Formula & Symmetry & System & Theory & Remark & Result & experiment \\
\hline
WZ InP & - & - & r2SCAN meta-GGA & - & computed bandgap energy 1.10 eV & InP (P63mc): band gap = 1.42 eV (nanostructure, 300 K, photoluminescence) \\
Zr4AlGe7 & I-4m2 & (116) surface & r2SCAN meta-GGA & - & surface energy γ 1.41 J/m^2 & - \\
V3B4 & Immm & - & r2SCAN meta-GGA & - & current spin polarisation (positive for majority spin) 0.00 %; smallest unscreened plasma frequency for any polarisation direction 4.60 eV; free-carrier plasma frequency along the direction where it is highest 5.21 eV; ρλ 9.7 10⁻¹⁶ Ω m²; ρλ along the best axis 8.1 10⁻¹⁶ Ω m²; ρ$_{0λ}$ along the worst transport axis 10.9 10⁻¹⁶ Ω m² & - \\
In$_{4}$BiP$_{3}$ & Amm2, #38 & (124) face & r²SCAN+rVV10 & - & surface energy γ 0.60 J/m^2 & - \\
Y$_{3}$VO$_{6}$ & R-3, #148 & - & r²SCAN+U & without LO-TO splitting & highest phonon wavenumber at q = 0 (without LO–TO splitting) 634 1/cm & - \\
O1-NiO$_{2}$ & P-3m1, #164 & - & Boltzmann equation in r²SCAN+U+rVV10 & - & κ$_{C}$/(κ$_{P}$ + κ$_{C}$) at T = 300 K (r2SCAN+U phonon BTE) 0.06 %; r2SCAN+U BTE phonon thermal conductivity κ$_{ph}$ in the direction of poorest heat conduction at 300 K 5.38 W/(m·K); lattice thermal conductivity anisotropy κ$_{max}$/κ$_{min}$ at 300 K (r2SCAN+U, BTE) 77.41; average phonon linewidth-to-frequency ratio at 300 K from the Boltzmann transport equation with r2SCAN+U 0.17 %; directionally averaged lattice thermal conductivity κ$_{lat}$ at 300 K from r2SCAN+U with van der Waals corrections 279.40 W/(m·K) & - \\
Ag$_{2}$HgSiTeS$_{3}$ & Cm, #8 & - & r²SCAN+rVV10 & - & ΔH$_{f}$ -0.32 eV/atom & - \\
Mg2CdSe3 & Cc & (010) surface & r²SCAN+rVV10 & - & surface energy γ 0.56 J/m^2 & - \\
Zr$_{3}$GeO$_{8}$ & P-43m, #215 & - & r2SCAN meta-GGA & - & high-frequency dielectric constant ε$_{∞}$ (r2SCAN) 4.84 & - \\
BiSbTeSe$_{2}$ & R3m, #160 & - & r²SCAN+rVV10 & - & shear modulus G 21 GPa; Young's modulus 51 GPa & - \\
BaGeSi$_{3}$O$_{9}$ & P-6c2, #188 & - & r2SCAN meta-GGA & - & shear modulus G 70 GPa; Young's modulus 180 GPa & - \\
LiAgGa$_{2}$Te$_{4}$ & I-4, #82 & - & r2SCAN meta-GGA & - & V/N 30.4 Å³/atom & - \\
HgZnS$_{2}$ & R3m, #160 & - & HSE06+D3 & - & computed smallest direct band-gap energy E$_{g}$,dir 1.49 eV; theoretical density 6.25 g/cm^3; energy relative to the most stable decomposition products 36 meV/atom & - \\
Y$_{3}$As$_{2}$Te & P-3m1, #164 & (10-12) face & r2SCAN meta-GGA & - & surface energy γ 0.68 J/m^2 & - \\
CdCN$_{2}$ & R-3m, #166 & - & r²SCANh & - & computed smallest direct band-gap energy E$_{g}$,dir 3.52 eV; computed SOC-corrected band gap 3.51 eV; theoretical density 4.81 g/cm^3; energy relative to the most stable decomposition products -11 meV/atom & - \\
Sr$_{2}$AlNbO$_{6}$ & Fm-3m, #225 & (210) face & r²SCAN+rVV10 & - & surface energy γ 1.73 J/m^2 & - \\